Crystal; Space group; System; lab value; Theory; Remark; Result
ScGaN2; P-3m1; on the lattice of InGaN2; -; r2SCAN; -; electron band mass 0.34 m₀
C19H14F6N2; P-1, no. 2; at 1.5 GPa; -; LDA; -; computed band gap 1.45 eV
ordered CdTe0.75Se0.25; P-43m, no. 215; +1.6% biaxial strain in the (001) plane, other dimensions held; -; B3LYP; -; computed band gap 1.53 eV
Cu3Sn; P63/mmc, no. 194; -2.4% biaxial strain in the (11-20) plane; -; r2SCAN; doubtful; D(E) averaged from about 0.2 eV below to about 0.2 eV above EF 0.266 states/eV per atom
SrRuO3; P63mc; -; SrRuO3 (Pnma): Poisson's ratio 0.343 (polycrystal, 97% dense, ultrasonic pulse-echo); PBEsol; -; "C33 299.0 GPa; C44 2.46 GPa; Poisson's ratio (Voigt–Reuss–Hill average) 0.363"
Ru2PtPdNi4; Pmm2; on the lattice of Fe2PtPdNi4; -; rMS-RPBEl; -; computed band gap 0.00 eV
Nb3W6Mo2; C2/m, no. 12; -; -; r2SCAN; -; average volume per atom 16.3 Å^3/atom
Ag7Cu; P4/mmm; -; -; PBEsol; -; average volume per atom 16.0 Å^3/atom
Gd2CN2O2; P-3m1, no. 164; +0.75% biaxial strain in the (0001) plane; -; PBEsol+SOC; -; total magnetic moment per atom 1.99 μB/atom
Sr5Ca; P4/mmm; -; -; PBEsol+D3(BJ); -; D(E) averaged from about 0.2 eV below to about 0.2 eV above EF 1.130 states/eV per atom
zirconium monosulfide (ZrS); P63/mmc, no. 194; -; ZrS (P4/nmm): volume 19.88 Å³/atom (diffraction); PET-OMat-S (machine-learned potential); -; average volume per atom 17.7 Å^3/atom
Ru3PtAl4; R-3m, no. 166; +0.75% biaxial strain in the (0001) plane; -; PET-OMat-S (machine-learned potential); -; average volume per atom 13.8 Å^3/atom